TmAg2In in Fm-3m; GGA-PBEsol; mean atomic volume: 20 Å³ per atom; vs observed: volume = 20.24 Å³/atom (diffraction)
As₂GaIn₂P in P3m1, trigonal; GGA-PBE; mean atomic volume: 27 Å³ per atom
Ge2SiC3 in P3m1; LDA; mean atomic volume: 11 Å³ per atom
Co₃Ru₃TaW in P4mm, tetragonal, +1.5% biaxial strain in the (001) plane; r²SCAN; mean atomic volume: 13 Å³ per atom
β-AsLiSe₂; PBE+D2; mean atomic volume: 21 Å³ per atom; vs observed: volume = 21.74 Å³/atom (100 K, diffraction)
SeBr₄ (selenium tetrabromide) in P2₁2₁2₁, orthorhombic; LDA; mean atomic volume: 27 Å³ per atom; vs observed: SeBr4 (P31c): volume = 34.18 Å³/atom (diffraction)
SSeTeZn₃ in P3m1, trigonal, -1.5% biaxial strain in the (0001) plane; GGA-PBEsol; mean atomic volume: 23 Å³ per atom
β-GaS in P63/mmc; PBE+D3(BJ); mean atomic volume: 22 Å³ per atom; vs observed: volume = 21.57 Å³/atom (diffraction)
FeMn₃Ni₃Pt in P4̄m2, tetragonal; PET-OMat-S (machine-learned potential); mean atomic volume: 12 Å³ per atom
TiN (titanium nitride), +3% biaxial strain in the (001) plane; GGA-PBE; mean atomic volume: 10 Å³ per atom; vs observed: unstrained TiN (Fm-3m): volume = 9.51 Å³/atom (diffraction)
InSbO₄ (indium antimonate) in P4̄m2, tetragonal; MACE-MPA-0 (machine-learned potential); mean atomic volume: 12 Å³ per atom
Ni4GeSi3 in Pm; PET-OMat-S (machine-learned potential); mean atomic volume: 12 Å³ per atom
wurtzite GaP in P63mc; WC; mean atomic volume: 21 Å³ per atom; vs observed: GaP (F-43m): volume = 20.24 Å³/atom (diffraction)
InN₂Sc in P3m1, trigonal, at 6 GPa; RPBE; mean atomic volume: 15 Å³ per atom
AgAuCuBi in P3m1; GGA-PBEsol; mean atomic volume: 19 Å³ per atom
HgInPt in P3m1, trigonal, P3m1 order with 33% unlike pairs; GGA-PBEsol; mean atomic volume: 22 Å³ per atom
Ge₂SeTe in R3̄m, rhombohedral, at 1 GPa; GGA-PBE; mean atomic volume: 24 Å³ per atom
AlC₂Zr₃ MAX phase in P6₃/mmc, hexagonal; GGA-PBE; mean atomic volume: 16 Å³ per atom
FeNi₂ in Fd3̄m, cubic; LDA; mean atomic volume: 11 Å³ per atom
CPbSc₃ in Pm3̄m, cubic; GGA-PBE; mean atomic volume: 19 Å³ per atom
cubic lanthanum aluminate in Pm3̄m, cubic, -1.5% uniaxial strain along [110]; CHGNet 0.3.0+D3(BJ) (machine-learned potential); mean atomic volume: 11 Å³ per atom; vs observed: unstrained LaAlO3 (Pm-3m): volume = 11.08 Å³/atom (diffraction)
K2NiF4-type Rb2MgF4 in I4/mmm; GGA-PBEsol; mean atomic volume: 16 Å³ per atom
BPS₄ (boron thiophosphate) in I222, orthorhombic, +1.2% biaxial strain in the (001) plane; CHGNet 0.3.0+D3(BJ) (machine-learned potential) (remark: doubtful: it relaxed to a cell whose proportions differ from the given one's by over 8%); mean atomic volume: 20 Å³ per atom; vs observed: unstrained BPS4 (I222): volume = 22.15 Å³/atom (diffraction)
SiO₂ (silica) in C2/c, monoclinic; PET-OMAD-S+D3(BJ) (machine-learned potential); mean atomic volume: 14 Å³ per atom; vs observed: volume = 17.22 Å³/atom (diffraction)